Calculations on MnFeCoPt [#119] with DFT (PBEsol) (remark: not the ground state) yield a total magnetic moment per atom of 0.98 Bohr magnetons per atom.
With DFT (LDA), we obtain for HfZrMoTiO$_{8}$ [#16] a total magnetic moment per atom of 0.16 Bohr magnetons per atom.
Calculations on TiMnFePt [Pmmm] with DFT (r2SCAN) (remark: doubtful) yield a total magnetic moment per atom of 1.23 Bohr magnetons per atom.
With r²SCAN+rVV10, we obtain for Cr2Te2ClI [Pmm2] a total magnetic moment per atom of 1.02 Bohr magnetons per atom.
With hybrid DFT (HSE06), we obtain for PtNi [#198] a total magnetic moment per atom of 0.81 Bohr magnetons per atom. When PtNi (disordered, Fm-3m) is measured, the saturation moment per atom is 0.25 μB (disordered, vibrating sample magnetometer).
With AM05+SOC, we obtain for Co$_{3}$CuIn$_{4}$ [#156] a total magnetic moment per atom of 0.59 Bohr magnetons per atom.
With SOGGA11, we obtain for GdSbSO$_{2}$ [#8] a total magnetic moment per atom of 1.40 Bohr magnetons per atom.
Calculations on BaPrAlO$_{4}$ [#107] with LDA+U+SOC yield a total magnetic moment per atom of 0.27 Bohr magnetons per atom.
With mBEEF, we obtain for Nb2Fe3Ni [R-3m] (spins up-up-down) a total magnetic moment per atom of 0.26 Bohr magnetons per atom.
Calculations on Sr2V2O5 [Pmmm] with DFT (r2SCAN) yield a total magnetic moment per atom of 0.31 Bohr magnetons per atom.
Calculations on Sc$_{3}$TiO [#221] (on the lattice of Sc3SnO) with SCAN yield a total magnetic moment per atom of 0.66 Bohr magnetons per atom.
Calculations on CoRu5Sn6 [C2/m] with BEEF-vdW yield a total magnetic moment per atom of 0.29 Bohr magnetons per atom.
With vdW-DF-cx, we obtain for MnFeZn$_{4}$ [#71] a total magnetic moment per atom of 0.86 Bohr magnetons per atom.
With DFT (PBEsol), we obtain for Co$_{2}$Cu$_{4}$AgNi [#25] a total magnetic moment per atom of 0.47 Bohr magnetons per atom.
Calculations on MgVI$_{4}$ [#12] (spins 120° spiral) with rev-vdW-DF2 yield a total magnetic moment per atom of 0.00 Bohr magnetons per atom.
Calculations on KYFeCl$_{6}$ [#149] with MN15-L yield a total magnetic moment per atom of 0.44 Bohr magnetons per atom.
With DFT (PBEsol), we obtain for MnAg9Au2 [P4/mmm] a total magnetic moment per atom of 0.34 Bohr magnetons per atom.
With DFT (r2SCAN), we obtain for Ca$_{3}$RuFe$_{2}$O$_{9}$ [#123] (on the lattice of Sr3RuFe2O9) a total magnetic moment per atom of 0.73 Bohr magnetons per atom.
With DFT (PBEsol), we obtain for Rh5PtNi4 [P3m1] (-2.4% uniaxial strain along [0001]) a total magnetic moment per atom of 0.34 Bohr magnetons per atom.
With DFT (PBEsol), we obtain for SrB2MnO6 [R-3] (spins 120° spiral) a total magnetic moment per atom of 0.00 Bohr magnetons per atom.
With PBEsol+SOC, we obtain for Fe$_{3}$B$_{2}$ [#127] a total magnetic moment per atom of 1.01 Bohr magnetons per atom.
With DFT (LDA), we obtain for L21 MnCo$_{2}$Al a total magnetic moment per atom of 1.00 Bohr magnetons per atom. Experiment gives MnCo2Al (Fm-3m) a saturation moment per atom of 1.01 μB (bulk).
Calculations on Cu$_{2}$InNiF$_{8}$ [#65] with rev-vdW-DF2 (remark: doubtful: the cells may be in different spin or electronic states, so their differences needn't come from the stated change) yield a total magnetic moment per atom of 0.25 Bohr magnetons per atom.
Calculations on MnSn [#12] with DFT (PBEsol) yield a total magnetic moment per atom of 1.16 Bohr magnetons per atom.
With SOGGA11, we obtain for L12 TiCo3 [Pm-3m] (+2.4% uniaxial strain along [111], other dimensions held) a total magnetic moment per atom of 0.70 Bohr magnetons per atom.
With hybrid DFT (HSE06), we obtain for NiAg$_{2}$Mn$_{2}$O$_{6}$ [#146] a total magnetic moment per atom of 0.18 Bohr magnetons per atom.
With r²SCAN+rVV10, we obtain for IrCo$_{2}$ [#164] (+1.6% biaxial strain in the (0001) plane) a total magnetic moment per atom of 0.00 Bohr magnetons per atom.
Calculations on AgTlMnTe2 [F222] with DFT (r2SCAN) yield a total magnetic moment per atom of 0.00 Bohr magnetons per atom.
With HLE16, we obtain for CoB$_{2}$SnO$_{6}$ [#148] a total magnetic moment per atom of 0.30 Bohr magnetons per atom. Experimentally, it has a saturation moment per atom of 0.213 μB (powder, in a saturating field, 1.8 K, saturation magnetization in fields up to 14 T).
With OFR2, we obtain for CoPt$_{2}$Cu$_{2}$ [#164] (-1.2% uniaxial strain along [0001]) a total magnetic moment per atom of 0.44 Bohr magnetons per atom.
With DFT (PBEsol), we obtain for Ti2CrIr2CuGa2 [Fmm2] a total magnetic moment per atom of 0.11 Bohr magnetons per atom.
With mBJ, we obtain for LiCrS$_{2}$ [#12] (at 3 GPa) a total magnetic moment per atom of 0.00 Bohr magnetons per atom.